r2SCAN gives α-CdUO4 (remark: without LO-TO splitting) a highest zone-center phonon of 659 cm⁻¹.

HSE06 predicts that a sheet of C3NH5Cl has an electron affinity of 2.11 eV.

HSE06 predicts that CsPbBr3 (cesium lead bromide) (Cmcm) (uniaxial [100] strain of +1%) has a volume of 40.1 Å³ per atom. In experiments on unstrained CsPbBr3 (Pnma), the volume is 39.66 Å³/atom (293 K, diffraction).

r2SCAN+D3(BJ) gives TaMo3S7Se (Cm) a density of states within about 0.4 eV of the Fermi level of 0.258 states/eV per atom.

LDA predicts that Y2Pt4MgGa (P-3m1) (remark: doubtful: it includes the strain energy of another functional's geometry) has a formation energy of -1.03 eV per atom.

r2SCAN+D3(BJ) gives 4H(a)-TaSe2 ([1-100], [0001] shear strain component = +5.4%) a mean distance to the nearest neighbour of 2.591 Å, a shortest distance from Se to its first shell of neighbours of 2.590 Å and a longest distance from Se to its first shell of neighbours of 2.597 Å.

r2SCAN+rVV10 predicts that TlNa4Cl5 (Immm) (remark: doubtful) has a hole mass (harmonic mean over directions) of 0.735 m_e.

HSE06 predicts that TaGe2 (tantalum germanide) (I4/mmm) has a volume of 16.0 Å³ per atom. Measurements on TaGe2 (P6222) find a volume of 15.79 Å³/atom (diffraction).

PET-OMat-S (machine-learned potential) gives the Co-Ni-Ru compound CoNi4Ru3 (Cmm2) a volume of 12.0 Å³ per atom.

PET-OMat-S (machine-learned potential) predicts that Ga2In4N3As3 (P3m1) has a bulk modulus of 70 GPa.

PBEsol gives CdSc2O4 (cadmium scandium oxide) (Fd-3m) (pressure: 4 GPa) a volume of 12.6 Å³ per atom.

rMS-RPBEl gives RhGe2 (rhodium germanide) (Fm-3m) a formation energy of -0.39 eV per atom.

PET-OMat-S (machine-learned potential) predicts that Cd8S3Se4Te (P4/mmm) has a volume of 23.4 Å³ per atom.

SOGGA gives the Pt-Cu compound Pt8Cu (I4/mmm) a volume of 14.5 Å³ per atom.

PBEsol predicts that the Ta-Cu-Al compound TaCu6Al5 (Cmmm) has a volume of 13.3 Å³ per atom.

BEEF-vdW predicts that the Ti-Nb-Pt compound TiNbPt10 (C2/m) has a density of states within about 0.4 eV of the Fermi level of 0.817 states/eV per atom.

HSE06 predicts that Sn3HfS7Se (R3m) ((0001) biaxial strain, ε = -2.4%) has a computed band gap of 1.36 eV.

HSE06 predicts that the Zr-Ir-Co compound Zr2IrCo (R-3m) has a magnetic moment of 0.00 μB per atom.

r2SCAN gives Y2BiSe (yttrium bismuth selenide) (Fd-3m) a formation energy of -1.57 eV per atom.

LDA gives O2IF (Cc) (remark: doubtful: it includes the strain energy of another functional's geometry) a formation energy of -0.80 eV per atom.

r2SCAN gives Fe3CoPd4 (C2/m) a density of states within about 0.2 eV of the Fermi level of 0.486 states/eV per atom, a spin polarisation near the Fermi level of -47.30 % and a largest spin moment on one atom of 3.233 μB.

PET-OMat-S (machine-learned potential) gives Sn5S4Se (I4/m) a volume of 25.6 Å³ per atom.

SG4 predicts that Sr2Zr2N5 (P4/mmm) (remark: without LO-TO splitting) has a highest zone-center phonon of 766 cm⁻¹.

r2SCAN+D3(BJ) gives PNO2F6 (C2/m) ((001) biaxial strain, ε = -2%) a volume of 11.1 Å³ per atom.